DFT results

According to SOGGA11, Hf substituting for W in D019 WCo3 (P63/mmc) (1 in 6) (remark: doubtful) has a total magnetization of the cell of 0.001 μ_B and a maximum site-projected spin moment of 0.000 μ_B.

According to OFR2, ScPt2Zn (P4/mmm, No. 123) (remark: doubtful: it includes the strain energy of another functional's geometry) has an E_f of -0.97 eV/atom.

According to PBEsol, Pb substituting for In in Hf5In2 (P-1) (1 in 8) has an a of 3.110 angstrom, a lattice parameter b of 7.010 angstrom, a cell length c of 7.651 angstrom, an average distance from the dopant site to its 12 nearest neighbors of 3.154 angstrom and an atomic volume change ΔΩ/Ω_0 of 0.450 %.

According to r²SCAN, the AuAg8(110) surface (I4/mmm, No. 139) (6.1-Å-thick slab) has a mean NN distance of 2.866 angstrom, a z_max − z_min of the slab's atomic positions of 4.016 angstrom and a shortest interatomic distance of 2.864 angstrom.

According to mBEEF, the Li4ZnN2(11-20) surface (R-3m, No. 166) (5.4-Å-thick slab) has an E_vac − E_VBM of 4.09 eV.

At the PBEsol level, the Pb4SnS3Se2(010) surface (Cm, No. 8) (6.3-Å-thick slab) shows a specific surface energy of 0.50 J m-2.

According to HSE06, In2GaAs2Sb (P1, No. 1) has a calculated largest E_g near the Fermi energy of 0.218 eV and a calculated energy separation between the highest filled and lowest empty states of 0.218 eV.

According to r²SCAN+D3(BJ)-ATM, neutral C in an interstitial position (C_i) in Ca2Zn3GaGe4 (P-4m2, No. 115) (pure-element reservoirs, 30-atom supercell) has a defect formation enthalpy ΔH_f of 2.57 eV.

According to HSE06, the CoCu3Al5(100) surface (I-4m2, No. 119) (8.0-Å-thick slab) (remark: doubtful: it includes the strain energy of another functional's geometry) has a specific surface energy of 0.76 J m-2.

According to SevenNet-0 (machine-learned potential), the V5Se4(110) surface (I4/m, No. 87) (6.5-Å-thick slab) has a specific surface energy of 0.22 J m-2.

According to LDA, the RuPt4Pd(110) surface (P4/mmm, No. 123) (7.7-Å-thick slab) (remark: doubtful: it includes the strain energy of another functional's geometry) has a specific surface energy of 2.61 J m-2.

According to HLE16, ordered Mg0.5Hg0.5S0.25Te0.75 (Pm, No. 6) has a calculated bandgap of 1.02 eV.

At the HSE06 level, the (11-20) surface of CoAuSn6 (R-3) (12.6 Å film) shows a DOS within ~0.2 eV of E_F of 0.400 states/eV per atom.

At the PBEsol level, Al6PAs5 (P-4m2, No. 115) shows a calculated largest E_g near the Fermi energy of 1.263 eV and a calculated energy separation between the highest filled and lowest empty states of 1.263 eV.

At the HSE06 level, ordered Cs1.5K0.5H2SSe (P1, No. 1) shows a calculated bandgap of 3.85 eV.

At the r²SCAN level, the VIrGa(10-10) surface (P-62m, No. 189) (6.2-Å-thick slab) shows a near-E_F spin polarization of 20.93 % and a maximum site-projected spin moment of 2.035 μ_B.

At the BEEF-vdW level, the NbW4(100) surface (C2/m, No. 12) (19.4-Å-thick slab) (remark: doubtful: it includes the strain energy of another functional's geometry) shows a specific surface energy of 3.63 J m-2.

At the MACE-MPA-0 (machine-learned potential) level, In substituting for Zn (In_Zn) (next to 12 Zn) in TaZn7 (Fm-3m, No. 225) (sublattice concentration 1/28) shows a substitution energy of 0.51 eV.

As measured, Mg2GeO4 (Fd-3m) has a volume of 10.01 Å³/atom (diffraction). According to rigid-ion Morse (force field), Mg2GeO4 (Pbam, No. 55) has a cell volume per atom of 9.9 Å³ per atom.

At the PET-OMat-S (machine-learned potential) level, a neutral vacant Sr site (Va_Sr) (17-fold site) in Sr3Ag8In3 (C2/m, No. 12) (pure-element reservoirs, 28-atom supercell) shows a defect formation enthalpy ΔH_f of 2.51 eV.

At the PET-OMat-S (machine-learned potential) level, neutral antisite Zr on the Hf sublattice (Zr_Hf) (next to 4 C and 2 N) in Hf5ZrC3N3 (Amm2, No. 38) (pure-element reservoirs, 24-atom supercell) shows a defect formation enthalpy ΔH_f of 0.15 eV.

At the HSE06 level, O substituting for Cl (O_Cl) in K2SCl6 (Fm-3m, No. 225) (sublattice concentration 1/24) (remark: doubtful: it includes the strain energy of another functional's geometry) shows a substitution energy of -0.20 eV.

At the mBEEF level, BaFeRhP2 (I-4m2, No. 119) shows a DOS within ~0.4 eV of E_F of 0.389 states/eV per atom.

According to HSE06, Ga substituting for Nb (Ga_Nb) in Nb3In (Pm-3n, No. 223) (sublattice concentration 1/24) (remark: doubtful: it includes the strain energy of another functional's geometry) has a substitution energy of -0.70 eV.